When AgCrF4 in P21/c is calculated with r²SCAN+U, the bulk modulus is 61 GPa.
When Ti2Zn3 in No. 83 is calculated with DFT (r2SCAN), the volume is 15 Å³/atom.
Measurements on H14SiC4N2F6 (P-1) find a volume of 8.58 Å³/atom (296 K, diffraction). We ran r²SCAN+rVV10 on H14SiC4N2F6 in P-1 and found that its volume is 8 Å³/atom.
When La3Rh6Sb5 in No. 59 is calculated with DFT (r2SCAN), the shear modulus is 33 GPa and the Young's modulus is 90 GPa.
We ran DFT (r2SCAN) on a (101)-oriented InIr2La2 surface in No. 15 and found that its work function is 3.2 eV.
We ran r²SCAN+rVV10 on Zn2GaPN4 in Pmn21 and found that its density is 5.65 g/cm³, its energy above competing phases is 24 meV/atom and its cohesive energy is 4.27 eV/atom.
When a (100)-oriented Ag3KLa20S32 surface in No. 82 is calculated with DFT (r2SCAN), the surface energy is 0.6 J/m2.
When ordered InTe0.5Se0.5 in No. 164 is calculated with r²SCAN+rVV10, the net moment is 0.0 μB/atom.
We ran r²SCAN+rVV10 on CuGaMg2S4 in No. 121 and found that its volume is 20 Å³/atom.
When Al4BaSe7 in No. 31 is calculated with DFT (r2SCAN), the shear modulus is 16 GPa and the Young's modulus is 40 GPa.
When PbFCl-type FLaSe in No. 129 is calculated with DFT (r2SCAN), the density is 6.36 g/cm³, the energy above competing phases is 8 meV/atom and the cohesive energy is 5.78 eV/atom.
When alpha-SrSiO3 in C2/c is calculated with DD-r²SCANH with spin-orbit coupling, the excess of the least direct gap over the band gap by DD-r2SCANH is 0.06 eV.
We ran DFT (PBEsol) on Hf4N5Nb in No. 87 (compare: mixture) and found that its volume in PBEsol is 11.24 Å³ per atom and its formation energy in PBEsol is -1.749 eV per atom.
When InO3Rh perovskite is calculated with hybrid DFT (HSE06), the calculated least direct gap is 2.19 eV and the calculated band gap with spin-orbit coupling is 2.17 eV.
Experimentally, AlIrU (P-62m) has an ordered moment of 0.93 μB (for U, neutron diffraction) and a saturation moment per atom of 0.32 μB (magnetization). When AlIrU in No. 189 is calculated with r²SCAN+rVV10, the largest atomic moment is 1.94 μB, the magnetisation is 0.00 T, the size of the spin polarisation at Fermi level is 0.00 % and the lead of parallel spins over the best other order is -5 meV per magnetic atom.
We ran DFT (r2SCAN) on Cl6RbSc2 in No. 12 and found that its calculated band gap is 0.8 eV.